1. BaAsBS₄ [C2/m, No. 12]: PET-MAD-S 1.6+D3(BJ) (machine-learned potential) G_VRH 9.61 GPa, Young's modulus (Voigt–Reuss–Hill average) 25.83 GPa, Poisson's ratio νH in the Hill approximation 0.344, longitudinal wave speed cL in a polycrystal 3.474 km/s, vt (polycrystal) 1.696 km/s, Debye temperature from elastic wave velocities 194.2 K
2. C5H8N4O4 [Cc], at 2 GPa: r2SCAN+D4 orientationally averaged effective hole mass (harmonic average) 2.885 m_e
3. Al₂ZnSiN₄ [I4̄2m, No. 121]: PBEsol volume per atom 10.4 Å³/atom
4. SnIrMnTi [F4̄3m, No. 216]: HSE06 calculated direct band gap 1.843 eV, orientationally averaged effective hole mass (harmonic average) 0.381 m_e
5. Pd5NiGe4 [Pm], +1.5% uniaxial strain along [100]: LDA electronic density of states near the Fermi level (within about 0.2 eV) 0.212 states/eV per atom
6. YLaSiN₂O₂ [P3m1, No. 156]: HSE06 calculated direct band gap 2.304 eV, orientationally averaged effective hole mass (harmonic average) 1.643 m_e
7. AgGaTe2 [I-42d], +1.5% biaxial strain in the (001) plane: HSE06 calculated direct band gap 1.152 eV, orientationally averaged effective hole mass (harmonic average) 0.211 m_e, energy difference ΔE with respect to the unstrained lattice 2.021 meV atom⁻¹, average in-plane normal stress (+ tensile, − compressive) 0.708 GPa; vs experimental value: unstrained AgGaTe2 (I-42d): band gap 1.32 eV
8. Cd₂SrAs₂ [P3̄m1, No. 164]: r2SCAN c33 87.40 GPa, c44 27.91 GPa, Poisson's ratio νH in the Hill approximation 0.251, longitudinal wave speed cL in a polycrystal 4.020 km/s, vt (polycrystal) 2.319 km/s, Debye temperature from elastic wave velocities 259.0 K
9. PbZr₂La [Cmcm, No. 63]: vdW-DF3-opt1 electronic density of states near the Fermi level (within about 0.2 eV) 1.133 states/eV per atom
10. cubic iron(III) fluoride [Pm3̄m, No. 221], ferromagnetic alignment: LDA electronic density of states near the Fermi level (within about 0.4 eV) 0.528 states/eV per atom, electron spin polarization in an energy window around EF -45.73 %, max. atomic spin moment ms 3.225 μB; vs experimental value: FeF3 (Fd-3m): ordered moment 3.32 μB (for Fe, by neutron scattering)
11. GaZnPdIr₂FeTi₂ [I2₁2₁2₁, No. 24]: vdW-DF2 net magnetization 0.03 μB per atom
12. IrNbSi [Pnma, No. 62]: r2SCAN lattice parameter a 6.437 angstrom, unit cell dimension b 3.788 angstrom, lattice parameter c 7.282 angstrom, density 11.72 g cm⁻³, nearest-neighbor distance averaged over all atoms 2.493 angstrom; vs experimental value: a = 6.413, b = 3.795, c = 7.277 Å (diffraction, on the paper's own axes)
13. Bi₂Ba₂S₇ [Imma, No. 74]: MACE-MPA-0 (machine-learned potential) volume per atom 29.0 Å³/atom
14. GaNb₄O₈ [F4̄3m, No. 216]: PBEsol+DMFT maximum PM-phase persistent d-shell moment 0.132 μB, largest instantaneous d-electron local moment 1.524 μB, quasiparticle mass enhancement 1/Z 1.128
15. GaBP2 [R3m]: vdW-DF3-opt2 calculated band-gap energy 0.36 eV
16. Hf3Zr3PdSb2 [P-62m]: LDA electronic density of states near the Fermi level (within about 0.2 eV) 0.682 states/eV per atom